DFT results

formula; space group; case; theory; remark; result; expt.
monoclinic Ni2CaSiO6; Cc, monoclinic; -; PBE+U; -; maximum site-projected spin moment 1.970 Bohr magnetons; -
CdCl2-type nickel chloride; R-3m, rhombohedral; +2% biaxial strain parallel to (0001); r2SCAN meta-GGA; -; maximum site-projected spin moment 1.608 Bohr magnetons; unstrained NiCl2 (R-3m): ordered moment = 2.11 μB (for Ni)
Co2ReCrO6; R3; -; r2SCAN meta-GGA; -; maximum site-projected spin moment 2.980 Bohr magnetons; -
orthorhombic CoFeMo; Cmcm, orthorhombic; -; DFT (PBE); -; maximum site-projected spin moment 1.600 Bohr magnetons; -
Na4CuPdF8; P-1; -1.6% biaxial strain in the (100) plane; HSE06 hybrid DFT; -; maximum site-projected spin moment 0.812 Bohr magnetons; -
cubic MnInK2F6; Fm-3m, cubic; -; r2SCAN meta-GGA; -; maximum site-projected spin moment 4.520 Bohr magnetons; -
rhombohedral AlTiI6; R3, rhombohedral; lattice fixed to that of TiCrI6; B3LYP; -; maximum site-projected spin moment 0.878 Bohr magnetons; -
orthorhombic MnBaKO3; Cmce, orthorhombic; -; r2SCAN meta-GGA; -; maximum site-projected spin moment 3.630 Bohr magnetons; -
beta-CrPO4; Cmcm; -; PBE0; not the ground state; maximum site-projected spin moment 2.892 Bohr magnetons; ordered moment = 2.55 μB (for Cr, 5 K, powder neutron diffraction)
monoclinic ZnMn3SSe3; Pm, monoclinic; -; DFT (PBE); -; "maximum site-projected spin moment 4.266 Bohr magnetons; harmonic mean of the directional hole effective masses 0.339 mₑ"; -
rhombohedral ordered MnZr0.5Ti0.5O3; R3, rhombohedral; +3.6% biaxial strain parallel to (0001); mBJ; not the ground state; maximum site-projected spin moment 4.605 Bohr magnetons; -
tetragonal Co2K6O5; P4_2/mnm, tetragonal; -; PBE+U; -; maximum site-projected spin moment 2.520 Bohr magnetons; -